Computed values

KAuSe (Cmcm) by HSE06+D3 → volume per atom 27.3 Å³/atom; vs lab value: volume 29.27 Å³/atom (diffraction)
TlBiF4 (R-3m) by r²SCAN → volume per atom 18.3 Å³/atom
beta-HgS (F-43m) by r²SCAN → volume per atom 26.0 Å³/atom; vs lab value: volume 25.05 Å³/atom (diffraction)
KRuO2 (C2/m) by r2SCAN+rVV10 → volume per atom 12.5 Å³/atom